Task: estimate the PBE result for cubic SnOS in P2_13, No. 198 (remark: doubtful).
Answer: isotropic shear modulus μ (Hill approximation) 11.64 GPa, VRH Young's modulus 33.46 GPa, C11 103.8 GPa, C12 81.71 GPa, C44 12.07 GPa and Voigt-Reuss-Hill Poisson ratio ν_VRH 0.437

Task: estimate the PET-OMat-S (machine-learned potential) result for orthorhombic InAlAsP in Pmn2_1, No. 31 (at the lattice parameters of InGaAsP).
Answer: isotropic shear modulus μ (Hill approximation) 34.96 GPa and VRH Young's modulus 87.95 GPa

Task: estimate the SevenNet-0 (machine-learned potential) result for orthorhombic KAgH2O2 in Pma2, No. 28.
Answer: isotropic shear modulus μ (Hill approximation) 9.30 GPa, VRH Young's modulus 24.80 GPa, Voigt-Reuss-Hill Poisson ratio ν_VRH 0.334, aggregate compressional wave velocity VP 3.189 km s⁻¹, transverse acoustic velocity vT in polycrystalline form 1.593 km s⁻¹ and Debye temperature derived from elastic moduli 222.5 K

Task: estimate the SevenNet-l3i5 (machine-learned potential) result for tetragonal Eu3In2O5F2 in I4/mmm, No. 139.
Answer: isotropic shear modulus μ (Hill approximation) 33.71 GPa, VRH Young's modulus 91.47 GPa, C11 151.7 GPa, C12 99.99 GPa, C13 75.89 GPa and C33 152.3 GPa

Q: What does PBEsol give for SnSi7 in P-43m?
A: The isotropic shear modulus μ (Hill approximation) is 52.25 GPa, the VRH Young's modulus is 129.8 GPa, the C11 is 136.7 GPa, the C12 is 57.41 GPa, the C44 is 62.86 GPa and the Voigt-Reuss-Hill Poisson ratio ν_VRH is 0.242.

As measured, PbTiO3 (P4mm) has a Young's modulus of 81 GPa (298 K), a C11 of 237 GPa (tetragonal), a C12 of 101 GPa (Brillouin scattering) and a C13 of 77 GPa (single crystal, Brillouin scattering).
Q: What does LDA give for macedonite (PbTiO3)?
A: The isotropic shear modulus μ (Hill approximation) is 58.75 GPa, the VRH Young's modulus is 148.9 GPa, the C11 is 278.0 GPa, the C12 is 114.8 GPa and the C13 is 87.26 GPa.

Task: estimate the PET-OMat-S (machine-learned potential) result for NaCl-type SnSb.
Answer: isotropic shear modulus μ (Hill approximation) 25.27 GPa, VRH Young's modulus 64.57 GPa, C11 124.5 GPa, C12 10.39 GPa and C44 13.60 GPa

Q: What does MACE-MPA-0 (machine-learned potential) give for tetragonal Zn4ZrP2Sb2 in P4/mmm, No. 123?
A: The isotropic shear modulus μ (Hill approximation) is 24.78 GPa, the VRH Young's modulus is 66.66 GPa, the C11 is 99.27 GPa, the C12 is 51.01 GPa, the C13 is 55.22 GPa and the C33 is 130.3 GPa.

Q: What does PBEsol give for rhombohedral Mg2SSe in R-3m, No. 166?
A: The isotropic shear modulus μ (Hill approximation) is 49.08 GPa, the VRH Young's modulus is 119.9 GPa, the C11 is 136.7 GPa, the C12 is 39.12 GPa and the C13 is 39.43 GPa.

Q: What does SevenNet-0+D3(BJ) (machine-learned potential) give for triclinic H12CuGeN2O6 in P-1, No. 2 (remark: doubtful: it relaxed to a cell whose proportions differ from the given one's by over 8%)?
A: The isotropic shear modulus μ (Hill approximation) is 23.73 GPa, the VRH Young's modulus is 61.21 GPa and the Voigt-Reuss-Hill Poisson ratio ν_VRH is 0.290.

Q: What does PET-OMAD-S (machine-learned potential) give for orthorhombic In8PAs6Sb in Pmm2, No. 25?
A: The isotropic shear modulus μ (Hill approximation) is 24.70 GPa and the VRH Young's modulus is 64.05 GPa.

Task: estimate the MACE-MPA-0 (machine-learned potential) result for B2 TiZn.
Answer: isotropic shear modulus μ (Hill approximation) 53.95 GPa, VRH Young's modulus 138.6 GPa, C11 131.6 GPa, C12 95.08 GPa, C44 107.1 GPa and Voigt-Reuss-Hill Poisson ratio ν_VRH 0.285

Experimentally, GaN (P63mc) has a shear modulus of 120 GPa (isotropic average), a Young's modulus of 290 GPa, a C11 of 390 GPa (wurtzite, single crystal, bulk), a C12 of 145 GPa (wurtzite), a C13 of 106 GPa (wurtzite) and a C33 of 398 GPa (wurtzite).
Task: estimate the CHGNet 0.3.0 (machine-learned potential) result for hexagonal GaN.
Answer: isotropic shear modulus μ (Hill approximation) 64.20 GPa, VRH Young's modulus 176.3 GPa, C11 320.4 GPa, C12 203.6 GPa, C13 177.0 GPa and C33 328.4 GPa

Q: What does SevenNet-l3i5 (machine-learned potential) give for tetragonal MgHg2ZnSe4 in I-42m, No. 121?
A: The isotropic shear modulus μ (Hill approximation) is 15.07 GPa, the VRH Young's modulus is 40.65 GPa, the Γ-point frequency of the computational cell's topmost phonon branch is 276.9 1/cm, the energy relative to the Pmm2 ordering is 6.756 meV per atom, the Voigt-Reuss-Hill Poisson ratio ν_VRH is 0.349 and the aggregate compressional wave velocity VP is 3.301 km s⁻¹.

Q: What does PET-OMAD-S (machine-learned potential) give for cubic Pt3Zn7 in Im-3m, No. 229?
A: The isotropic shear modulus μ (Hill approximation) is 10.02 GPa, the VRH Young's modulus is 29.00 GPa, the C11 is 128.1 GPa, the C12 is 73.63 GPa, the C44 is 4.34 GPa and the Voigt-Reuss-Hill Poisson ratio ν_VRH is 0.447.

Task: estimate the RPBE+D3 result for antiperovskite Ca3PbO in Pm-3m, No. 221 (under 1 GPa) (remark: doubtful).
Answer: isotropic shear modulus μ (Hill approximation) 38.25 GPa, VRH Young's modulus 90.93 GPa, C11 87.13 GPa, C12 29.44 GPa, C44 46.20 GPa and Voigt-Reuss-Hill Poisson ratio ν_VRH 0.189

Task: estimate the PBE+D3 result for rhombohedral In2TeSe in R3m, No. 160 (remark: doubtful).
Answer: isotropic shear modulus μ (Hill approximation) 12.50 GPa, VRH Young's modulus 32.18 GPa, C11 55.25 GPa, C12 17.70 GPa, C13 13.72 GPa and C33 33.63 GPa

In the lab, CoPt (phase not stated) shows a Young's modulus of 196.13 GPa (tempered after quenching, partly ordered).
Task: estimate the EAM (force field) result for cubic CoPt in Pm-3m, No. 221 (remark: doubtful: the cell is unstable against strain in DFT).
Answer: isotropic shear modulus μ (Hill approximation) 40.96 GPa, VRH Young's modulus 116.1 GPa, C11 245.7 GPa, C12 226.7 GPa and C44 95.87 GPa

Task: estimate the PET-OMat-S (machine-learned potential) result for tetragonal WNbC2 in P4/mmm, No. 123.
Answer: isotropic shear modulus μ (Hill approximation) 162.8 GPa, VRH Young's modulus 416.8 GPa, C11 518.5 GPa, C12 271.1 GPa, C13 152.9 GPa and C33 648.8 GPa

Task: estimate the PBE result for tetragonal BaSrOSe in P4/mmm, No. 123.
Answer: isotropic shear modulus μ (Hill approximation) 30.53 GPa, VRH Young's modulus 75.43 GPa, C11 98.32 GPa, C12 37.43 GPa and C13 18.80 GPa

Q: What does SevenNet-l3i5 (machine-learned potential) give for Sr4SbNbO8 in C2/m?
A: The isotropic shear modulus μ (Hill approximation) is 40.39 GPa and the VRH Young's modulus is 103.8 GPa.

Task: estimate the PET-OMat-S (machine-learned potential) result for orthorhombic ScIn2AlN4 in Fmmm, No. 69.
Answer: isotropic shear modulus μ (Hill approximation) 107.3 GPa, VRH Young's modulus 267.6 GPa, Γ-point frequency of the computational cell's topmost phonon branch 625.8 1/cm, energy relative to the Pmmm ordering -30.20 meV per atom, Voigt-Reuss-Hill Poisson ratio ν_VRH 0.246 and aggregate compressional wave velocity VP 7.059 km s⁻¹

Q: What does PET-OMat-S (machine-learned potential) give for Co2PtNi in Cmmm?
A: The isotropic shear modulus μ (Hill approximation) is 100.1 GPa, the VRH Young's modulus is 253.0 GPa, the Voigt-Reuss-Hill Poisson ratio ν_VRH is 0.263, the aggregate compressional wave velocity VP is 4.979 km s⁻¹, the transverse acoustic velocity vT in polycrystalline form is 2.823 km s⁻¹ and the Debye temperature derived from elastic moduli is 405.1 K.

Task: estimate the PET-OMAD-S (machine-learned potential) result for trigonal HfMoN2 in P-3m1, No. 164.
Answer: isotropic shear modulus μ (Hill approximation) 152.2 GPa, VRH Young's modulus 387.4 GPa, C11 418.0 GPa, C12 148.2 GPa, C13 226.8 GPa and C33 592.0 GPa

Task: estimate the SCAN result for tetragonal Hf2Si2SeS in P4mm, No. 99 (remark: doubtful).
Answer: isotropic shear modulus μ (Hill approximation) 79.61 GPa, VRH Young's modulus 194.8 GPa, C11 268.1 GPa, C12 73.60 GPa, C13 88.97 GPa and C33 112.3 GPa

Q: What does PET-OMat-S+D3(BJ) (machine-learned potential) give for monoclinic InGaAlP3 in Cm, No. 8?
A: The isotropic shear modulus μ (Hill approximation) is 40.75 GPa, the VRH Young's modulus is 104.0 GPa, the Voigt-Reuss-Hill Poisson ratio ν_VRH is 0.276, the theoretical Vickers hardness (Hv, empirical model) is 6.153 GPa, the aggregate compressional wave velocity VP is 5.838 km s⁻¹ and the transverse acoustic velocity vT in polycrystalline form is 3.249 km s⁻¹.

Q: What does MACE-MPA-0 (machine-learned potential) give for C49 HfSi2 in Cmcm?
A: The isotropic shear modulus μ (Hill approximation) is 111.8 GPa, the VRH Young's modulus is 269.8 GPa, the structural energy difference relative to the Fddd form is -115.5 meV per atom, the Voigt-Reuss-Hill Poisson ratio ν_VRH is 0.206, the aggregate compressional wave velocity VP is 6.124 km s⁻¹ and the transverse acoustic velocity vT in polycrystalline form is 3.726 km s⁻¹.

Task: estimate the PET-MAD-S 1.6 (machine-learned potential) result for InBP2 in R3m.
Answer: isotropic shear modulus μ (Hill approximation) 49.49 GPa, VRH Young's modulus 125.1 GPa, C11 132.6 GPa, C12 44.57 GPa, C13 58.39 GPa and C33 241.8 GPa

In the lab, SiC (4-layer polytype, P63mc) shows a Young's modulus of 453 GPa (ceramic, mixed 4H/6H, powder with 1.69 wt% O, 3.20 g/cm3). In the lab, SiC (4H, P63mc) shows a Poisson's ratio of 0.14. In the lab, SiC (phase not stated) shows a shear modulus of 192 GPa (ceramic, armour-grade tile, density 3.154 g/cm3, ultrasonic), a Vickers hardness of 25.5 GPa and a longitudinal speed of sound of 12099 m/s, or 12.099 km/s (ceramic).
Q: What does non-SCC DFTB (tight binding) give for wurtzite SiC?
A: The isotropic shear modulus μ (Hill approximation) is 186.9 GPa, the VRH Young's modulus is 424.9 GPa, the structural energy difference relative to the R3m form is 11.54 meV per atom, the Voigt-Reuss-Hill Poisson ratio ν_VRH is 0.137, the theoretical Vickers hardness (Hv, empirical model) is 28.22 GPa and the aggregate compressional wave velocity VP is 11.87 km s⁻¹.

Q: What does PET-OMat-S (machine-learned potential) give for hexagonal Ti4CrN3 in P6_3/mmc, No. 194?
A: The isotropic shear modulus μ (Hill approximation) is 96.29 GPa, the VRH Young's modulus is 250.4 GPa, the C11 is 342.8 GPa, the C12 is 129.4 GPa, the C13 is 131.3 GPa and the C33 is 416.1 GPa.

Q: What does PET-OMat-S (machine-learned potential) give for trigonal HfCrCN in P3m1, No. 156?
A: The isotropic shear modulus μ (Hill approximation) is 183.3 GPa, the VRH Young's modulus is 454.7 GPa, the C11 is 517.1 GPa, the C12 is 146.7 GPa, the C13 is 161.3 GPa and the C33 is 676.6 GPa.

Q: What does SevenNet-0 (machine-learned potential) give for rhombohedral Sn2PbSi2 in R3m, No. 160?
A: The isotropic shear modulus μ (Hill approximation) is 11.69 GPa, the VRH Young's modulus is 32.41 GPa, the C11 is 65.80 GPa, the C12 is 38.76 GPa, the C13 is 39.73 GPa and the C33 is 60.53 GPa.